PET-OMat-S+D3(BJ) (machine-learned potential) run on BiTaCl8 (P2) finished: volume = 29.2 Å³ per atom
PET-OMAD-S+D3(BJ) (machine-learned potential) run on GeSiO4 (P21/c), +1% uniaxial strain along [001] finished: volume = 8.5 Å³ per atom
SevenNet-0 (machine-learned potential) run on CdZn2O3 (R3, rhombohedral), at p = 5 GPa finished: volume = 13.3 Å³ per atom
rev-vdW-DF2 run on SnCdO2 (Pm, monoclinic), at p = 1.5 GPa finished: volume = 14.7 Å³ per atom
MACE-MPA-0+D3(BJ) (machine-learned potential) run on ordered Ga0.6Al0.4P0.2As0.8 (R3m, rhombohedral) finished: volume = 22.3 Å³ per atom
EAM (force field) run on Fe5Co3Ni2 (Cmmm), +2% biaxial strain in the (001) plane finished: volume = 11.4 Å³ per atom
optB88-vdW run on 1T-TiTe2 (P-3m1) finished: volume = 28.2 Å³ per atom [measured: volume 26.76 Å³/atom (diffraction)]
PBEsol run on WCo5 (Pmmm, orthorhombic) finished: volume = 11.1 Å³ per atom
PBEsol run on 10H-SiC (P3m1), -2.4% uniaxial strain along [0001] finished: volume = 10.2 Å³ per atom [measured: unstrained SiC (P3m1): volume 10.34 Å³/atom (diffraction)]
PBE run on ordered Si0.5Ge0.5 (R3m, rhombohedral) finished: volume = 22.0 Å³ per atom
PBEsol run on ordered Zn0.5Hg0.5S (P-4m2, tetragonal) finished: volume = 22.2 Å³ per atom
PBE run on LaY (P3m1, trigonal) finished: volume = 34.7 Å³ per atom
PBE+D3 run on Ga5AlN5P (P3m1, trigonal), biaxially strained by +4.5% in the (0001) plane finished: volume = 13.7 Å³ per atom
PET-OMAD-S (machine-learned potential) run on LiPSe2 (Cc, monoclinic), biaxially strained by +0.8% in the (100) plane finished: volume = 20.3 Å³ per atom
PBE run on Mn (Fmmm), at 15 GPa finished: volume = 10.5 Å³ per atom [measured: Mn (I-43m) at ambient pressure: volume 12.20 Å³/atom (diffraction)]
r2SCAN run on ordered CdS0.5Se0.25Te0.25 (Cm, monoclinic) finished: volume = 28.6 Å³ per atom
PBEsol run on B2NP (P3m1, trigonal) finished: volume = 8.7 Å³ per atom
PBE run on VTiC2 (P-6m2) finished: volume = 9.6 Å³ per atom
PBE+D3 run on AgZn2GaO4 (P2/m, monoclinic), at p = 4 GPa finished: volume = 11.1 Å³ per atom
PBEsol run on Ba2SrSi6 (P-3m1, trigonal), biaxially strained by -1.5% in the (10-10) plane finished: volume = 23.5 Å³ per atom
SevenNet-0 (machine-learned potential) run on YNbO4 (yttrium orthoniobate) (P-4m2, tetragonal) finished: volume = 11.7 Å³ per atom [measured: YNbO4 (C2/c): volume 12.36 Å³/atom (diffraction)]
PET-OMat-S (machine-learned potential) run on Ta2WRu (P4/mmm, tetragonal), ε_[110] = -1.5%, uniaxial finished: volume = 16.4 Å³ per atom
PBE+D3(BJ) run on HfTiVTe6 (P3m1, trigonal) finished: volume = 25.6 Å³ per atom
PBE run on ZnInGe (F-43m) finished: volume = 23.4 Å³ per atom